Simulation summary

With HSE06, we obtain for S(Te) (site 1 of 5) in monoclinic MgCd5SeTe5 (space group Pm) (1 out of 10) a calculated largest eigenvalue gap in the neighborhood of the Fermi level of 1.499 eV and a calculated E_LUMO − E_HOMO of 1.499 eV.
With HSE06+D3(BJ), we obtain for Hf3Pt2S3Se7 (space group P3m1) a calculated largest eigenvalue gap in the neighborhood of the Fermi level of 0.586 eV and a calculated E_LUMO − E_HOMO of 0.586 eV.
Calculations on Sb substituting for Se in MgZnSeTe (space group R3m) (1 in 7) with sX-LDA yield a calculated largest eigenvalue gap in the neighborhood of the Fermi level of 1.409 eV, a calculated E_LUMO − E_HOMO of 0.527 eV, a net spin magnetic moment per cell of 1 μB and a maximum atom-resolved spin moment of 0.447 μB.
Calculations on Ge(Ga) in langasite-type Ba3Ga3Si2TaO14 (1 out of 6) with PBEsol yield a calculated largest eigenvalue gap in the neighborhood of the Fermi level of 2.670 eV and a calculated E_LUMO − E_HOMO of 0.181 eV.
When undoped AgAlO2 (3-layer polytype, R-3m) is measured, the band gap is 3.2 eV (powder, diffuse reflectance). Calculations on vanadium incorporated on the silver sublattice in 3R-silver aluminium oxide (1 out of 7) with AM05 (remark: doubtful: the moment doesn't fit the electron count, so bands are partly filled on this k-mesh) yield a calculated largest eigenvalue gap in the neighborhood of the Fermi level of 0.890 eV and a calculated E_LUMO − E_HOMO of 0.000 eV.
Experiment gives undoped PbSe (halite, Fm-3m) a band gap of 0.26 eV (298 K). With PBEsol, we obtain for Lu(Pb) in rock salt lead monoselenide (space group Fm-3m) (Lu doping level: 6.25%) a calculated largest eigenvalue gap in the neighborhood of the Fermi level of 0.323 eV and a calculated E_LUMO − E_HOMO of 0.000 eV.
With HSE06+D3(BJ), we obtain for Si(In) (site 3 of 3) in monoclinic In3Se2S (space group C2/m) (1 out of 18) a calculated largest eigenvalue gap in the neighborhood of the Fermi level of 1.046 eV and a calculated E_LUMO − E_HOMO of 0.000 eV.
With HSEsol, we obtain for tetragonal TaVO5 (space group P4/nmm) a calculated largest eigenvalue gap in the neighborhood of the Fermi level of 3.064 eV and a calculated E_LUMO − E_HOMO of 3.064 eV.